DFT results

monoclinic MoBaP2O8 (C2/m), (001) in-plane biaxial strain of -1%
functional: DFT (PBEsol)
lattice constant a: 8.311 Å
lattice constant b: 5.214 Å
lattice constant c: 7.837 Å
density: 4.151 g/cm³
mean distance to the nearest neighbour: 1.678 Å
shortest distance from P to its first shell of neighbours: 1.520 Å
observed: MoBaP2O8 (C2/m): a = 8.178, b = 5.278, c = 7.802 Å (2 K, high-resolution neutron powder diffraction, on the paper's own axes)